Calculated properties

formula; symmetry; system; functional; remark; result; measured
MnB4; Pnnm; spins ferromagnetic; GGA-PBE; -; "lattice constant a 4.612 Å; lattice constant b 5.360 Å; lattice constant c 2.941 Å; density 4.486 g/cm³; mean distance to the nearest neighbour 1.777 Å"; MnB4 (C2/m): density 4.45 g/cm³ (X-ray density)
SnSi2Ge3; Cm; Cm ordering; GGA-PBE; -; energy of formation 0.07 eV/atom; -
GePb8C; Imm2; -; r²SCAN; -; density of states within about 0.2 eV of the Fermi level 0.380 states/eV per atom; -
MnCaSb2; P4/nmm; -; GGA-PBE; -; energy of formation -0.48 eV/atom; -
HfPd2Te4Se2; P3m1; -; GGA-PBE; -; density of states within about 0.2 eV of the Fermi level 0.486 states/eV per atom; -
fluorite-type CoSi2; Fm-3m; +0.8% biaxial strain in the (110) plane; PET-MAD-S 1.6 (machine-learned potential); -; lowest optical phonon at the zone centre (negative if imaginary) 292.9 cm⁻¹; -
Sn2RbTlI6; P4/mmm; with the lattice vectors of CsRbSn2I6; GGA-PBE; -; "mean distance to the nearest neighbour 3.392 Å; mean distance from the Tl site to its 12 nearest neighbours 4.390 Å"; -
moganite (silicon(IV) oxide); -; +1% strain applied along the [001] axis; r²SCAN; doubtful; hole mass (harmonic mean over directions) 3.066 m_e; -
A15 Ta3Ge; Pm-3n; -; GGA-PBE; -; volume 17.3 Å³/atom; -
Ag2SeBr6; Fm-3m; -; GGA-PBEsol; without LO-TO splitting; top optical phonon 235 cm-1; -
CrLaGe3; P6_3/mmc; -; GGA-PBEsol; -; "density of states within about 0.2 eV of the Fermi level 0.341 states/eV per atom; spin polarisation near the Fermi level -57.49 %; largest spin moment on one atom 1.396 μB"; ordered moment 1.25 μB (hexagonal BaNiO3-type, for Cr)
Ni3CoZr4Si4; Pm; -; MACE-MPA-0 (machine-learned potential); -; bulk modulus 158 GPa; -